Compound & Space group & Case & measured & Theory & Remark & Result \\
\hline
cubic LaAu & Pm-3m & - & - & PBEsol & - & E_f -0.74 eV atom⁻¹ \\
orthorhombic Lu2TaNbO8 & Immm & +1.2% uniaxial strain along [001] & - & r2SCAN & - & orientationally averaged effective hole mass (harmonic average) 2.562 m0; E_strain 1.455 meV per atom; uniaxial tensile stress (negative in compression) 3.607 GPa \\
Zn2SSe & P3m1 & +1.5% biaxial strain in the (0001) plane & - & HSE06@PBE & - & calculated bandgap 2.36 eV \\
tetragonal LiBiHf2O6 & I-42m & at 8 GPa & - & PBEsol & doubtful & orientationally averaged effective hole mass (harmonic average) 1.082 m0 \\
rhombohedral BiP & R3m & - & - & PET-OMAD-S (machine-learned potential) & - & atomic volume 24.9 Å³ per atom \\
monoclinic CdMnSSe & Cm & - & - & PBE & doubtful: it includes the strain energy of another functional's geometry & E_f -0.51 eV atom⁻¹ \\
orthorhombic PbHg2ZnTe4 & Pmm2 & +0.5% biaxial strain in the (001) plane & - & PBEsol & - & atomic volume 35.2 Å³ per atom \\
KLaTi2O6 & Amm2 & at 4 GPa & - & HSEsol & - & calculated direct gap E_g,dir 3.502 eV \\
CuAlBr4 & Cmmm & - & - & PBE+D3(BJ) & without LO-TO splitting & highest-frequency Γ mode without LO–TO splitting 331 cm-1 \\
PdNi & R-3m & - & - & PBEsol & - & DOS near E_F (about ±0.2 eV) 1.598 states/eV per atom; average v_F 2.932 10⁵ m/s; spin polarization P close to the Fermi level -76.60 %; largest local spin magnetic moment μ_spin 0.797 Bohr magnetons \\
monoclinic Ta5NbN3 & Cm & -1% biaxial strain in the (001) plane & - & PBE & - & atomic volume 13.3 Å³ per atom \\
tetragonal B3AlP4 & P-4m2 & - & - & HSE06 & - & calculated bandgap 1.13 eV \\
tetragonal LiC & I4_1/acd & - & LiC (Immm): bulk modulus = 39 GPa (powder, synchrotron XRD in a diamond anvil cell) & PBEsol & - & bulk elastic modulus 43 GPa \\
Ba2YNbO6 & Fm-3m & +0.5% biaxial strain in the (111) plane & unstrained Ba2YNbO6 (Fm-3m): a = 8.436 Å, density = 6.11 g/cm³ & PBE & - & unit-cell parameter a 8.524 angstrom; density 5.924 g/cm^3; avg. NN distance r_NN 2.231 angstrom; min. Nb–1NN distance 2.011 angstrom; longest Nb–X distance (X = first-shell neighbor) 2.011 angstrom; ε_zz (z normal to the (111) plane) -0.412 % \\
orthorhombic MnCoPt2Ni4 & Pmm2 & - & - & PET-OMat-S (machine-learned potential) & - & E_f -0.13 eV atom⁻¹ \\
PbZnSnSe4 & I-4 & -1% uniaxial strain along [001] & - & HSE06@PBE & - & calculated bandgap 1.13 eV \\
ottemannite Sn2S3 & - & +0.75% shear strain between [010] and [001] & - & rev-vdW-DF2 & - & avg. NN distance r_NN 2.584 angstrom; min. S–1NN distance 2.524 angstrom; longest S–X distance (X = first-shell neighbor) 2.795 angstrom \\
monoclinic Ag3Cu3In2 & Pm & - & - & LDA & - & ⟨d⟩ from the In site to its 12 NNs 2.791 angstrom \\
orthorhombic Zn2CdWO6 & Imm2 & - & - & LAK & doubtful & orientationally averaged effective hole mass (harmonic average) 1.313 m0 \\
NiAs-type PtSn & P63/mmc & - & volume = 19.81 Å³/atom (diffraction) & PBE & - & atomic volume 20.9 Å³ per atom \\
rhombohedral KNaI2 & R-3m & +3% biaxial strain in the (0001) plane & - & RPBE & - & E_strain 4.075 meV per atom; average in-plane stress (tensile positive) 0.492 GPa \\
orthorhombic Mg4S2SeTe & Cmmm & - & - & PBEsol & - & atomic volume 20.3 Å³ per atom \\
triclinic Sn2Ge5Si5 & P1 & - & - & r2SCAN & - & unit-cell parameter a 4.041 angstrom; unit-cell edge length b 8.111 angstrom; c-axis lattice parameter 9.044 angstrom; density 4.380 g/cm^3; avg. NN distance r_NN 2.444 angstrom; min. Ge–1NN distance 2.402 angstrom \\
Cr3Si-type Mo3Si & - & -2% biaxial strain in the (110) plane & - & CHGNet 0.3.0 (machine-learned potential) & - & E_strain 10.76 meV per atom; average in-plane stress (tensile positive) -5.890 GPa \\
rhombohedral Ag2Mg2CO & R3m & +0.8% biaxial strain in the (0001) plane & - & PBEsol & - & calculated bandgap 0.00 eV \\
Ba2CaTi3O9 & P4/mmm & - & - & SevenNet-0 (machine-learned potential) & - & E_f -3.12 eV atom⁻¹ \\
rhombohedral Li2BiSbO6 & R3 & -0.8% biaxial strain in the (0001) plane & - & PBEsol & doubtful & orientationally averaged effective hole mass (harmonic average) 3.228 m0 \\
hexagonal MgAgP & P-62m & - & - & r2SCAN & - & calculated bandgap 0.00 eV \\
monoclinic Zn4Se2STe & Pm & +1.5% biaxial strain in the (010) plane, other dimensions held & - & PBE & - & electron effective mass m* 0.11 m0 \\
MoS2 & - & freestanding sheet, +2% uniaxial strain along a shortest lattice vector & - & PBE+SOC & - & valence band maximum below the vacuum level 5.89 eV \\
Sn2BiNbO6 & Pmm2 & - & - & rVV10 & - & unit-cell parameter a 3.924 angstrom; unit-cell edge length b 8.025 angstrom; c-axis lattice parameter 5.416 angstrom; density 6.186 g/cm^3; avg. NN distance r_NN 2.078 angstrom \\
rhombohedral Ga3AlP3As & R3m & -3% biaxial strain in the (11-20) plane & - & PBEsol & - & calculated bandgap 0.77 eV \\